First-principles data

VHgF6 [P4_2/mcm] | PBE+U | maximum site-projected spin moment: 0.990 Bohr magnetons
PdCo6Ti3Li3 [P6_3/mmc] | PBE | maximum site-projected spin moment: 0.930 Bohr magnetons
Sr2MnOsO6 [I4/m] | r2SCAN | maximum site-projected spin moment: 4.180 Bohr magnetons
NiMnP2S6 [C2], -1.2% (001) biaxial strain | LDA | maximum site-projected spin moment: 3.839 Bohr magnetons | elastic strain energy: 2.901 meV/atom | ⟨σ∥⟩ (tension positive): -2.273 GPa
ZnMnSe2 [P3m1], -0.8% (11-20) biaxial strain | AM05 | maximum site-projected spin moment: 4.638 Bohr magnetons | elastic strain energy: 0.796 meV/atom | ⟨σ∥⟩ (tension positive): -0.638 GPa
α-MnTe [P63/mmc], +2.4% biaxial strain in the (0001) plane | HSE06 | maximum site-projected spin moment: 4.413 Bohr magnetons; vs expt.: MnTe (P63/mmc): ordered moment 4.62 μB (for Mn, at 2 K, by neutron diffraction, on a single crystal)
In5Au3Gd2 [P-4m2] | PBE+U | maximum site-projected spin moment: 6.960 Bohr magnetons
Ba2FeNbO6 [Amm2], spins ferromagnetic | HSE06 | maximum site-projected spin moment: 4.046 Bohr magnetons
Cr7MnO12 [R-3] | r2SCAN | maximum site-projected spin moment: 4.490 Bohr magnetons
NiFe3Li3O8 [R-3m] | HSE06 | maximum site-projected spin moment: 4.188 Bohr magnetons
rhodochrosite (MnCO3) [R-3c], -1.5% biaxial strain in the (10-10) plane, other dimensions held | SCAN | maximum site-projected spin moment: 4.543 Bohr magnetons; vs expt.: unstrained MnCO3 (calcite, R-3c): ordered moment 5 μB (for Mn)
SnCoBaTe4 [I-4] | PBE | maximum site-projected spin moment: 2.062 Bohr magnetons